First-principles data

CO2 (Pa-3) was studied in r²SCAN+rVV10, where its formation energy equals -1.41 eV per atom.
Within PBEsol, enargite-type Cu3PSe4 (uniaxially strained by +3% along [100]) is found to have a cell volume per atom of 20.2 Å³ per atom. In experiments on unstrained Cu3PSe4 (Pmn21), the volume is 20.45 Å³/atom (diffraction).